DFT results

With DFT-r2SCAN, we obtain for the (100) facet of Nb6Mo in C2/m (d_slab = 5.1 Å) a surface energy of 2.53 J/m2.
Calculations on the (010) surface of In4GaTe5 in Immm (12.3 Å film) with vdW-DF-cx (remark: doubtful: it includes the strain energy of another functional's geometry) yield a surface energy of 0.35 J/m2.
With DFT-r2SCAN, we obtain for Au2Ag7Ga2 in C2/m an energy of formation of -0.02 eV/atom.
With rVV10, we obtain for Sr2Pb4I5Br7 in Pm (remark: doubtful) a hole mass (harmonic mean over directions) of 1.059 m_e.
Calculations on Mn substituting for Ni (next to 12 Ni) in Ni3Fe in P4/mmm (1 in 24) with DFT-r2SCAN yield a substitution energy of -0.76 eV.
With DFT-HSE06, we obtain for a (110) thin film of Sc4RhGa3 (ca. 9 Å thick, outermost gallium exchanged for aluminum) a work function of 3.89 eV.
Calculations on TiAgAl2 in I-4m2 with DFT-r2SCAN yield a lattice constant a of 3.903 Å and a lattice constant c of 8.504 Å.
In the lab, In2Si2O7 (C2/m) shows a volume of 11.89 Å³/atom (300 K, diffraction). Calculations on In2Si2O7 in C2/m with DFT-PBEsol yield a volume of 12.1 Å³/atom.
Calculations on a neutral native arsenic interstitial in zinc-blende AlAs in F-43m (32-atom supercell) with DFT-r2SCAN yield a net spin moment of the cell of 0.926 μB and a largest spin moment on one atom of 0.147 μB.
With DFT-HSE06, we obtain for In2Al2PSb3 in Cmm2 a shear modulus (Hill average) of 30.63 GPa, a Young's modulus (Hill average) of 77.69 GPa, a Poisson's ratio (Hill average) of 0.268, a Vickers hardness (empirical estimate) of 4.625 GPa, a longitudinal speed of sound in a polycrystal of 4.496 km/s and a transverse speed of sound in a polycrystal of 2.530 km/s.
Calculations on antimony substituting for tellurium (site 2 of 4) in Cd5Hg3Se2Te6 in Pmm2 (1/12 substitution) with DFT-r2SCAN (remark: doubtful) yield a net spin moment of the cell of 0.344 μB and a largest spin moment on one atom of 0.071 μB.
With PET-OMat-S (machine-learned potential), we obtain for NbFeIrAl in F-43m an energy of formation of -0.51 eV/atom.
Calculations on a neutral aluminum vacancy defect (site 2 of 3) in ScAlN2 in P4mm (pure-element reservoirs, 48-atom supercell) with DFT-r2SCAN yield a defect formation energy of 7.99 eV.
With DFT (LDA), we obtain for the (10-10) facet of In3Se in R-3m (d_slab = 5.7 Å) a density of states within about 0.2 eV of the Fermi level of 0.312 states/eV per atom.
Calculations on Sc4ZrAg5 in P4/mmm with r2SCAN+D3(BJ)-ATM yield a density of states within about 0.2 eV of the Fermi level of 0.879 states/eV per atom.
Calculations on a (001) thin film of Mn3P (ca. 9 Å thick, outermost manganese exchanged for vanadium) with DFT-PBEsol (remark: doubtful) yield a density of states within about 0.2 eV of the Fermi level of 0.999 states/eV per atom, a spin polarisation near the Fermi level of 13.46 % and a largest spin moment on one atom of 2.132 μB.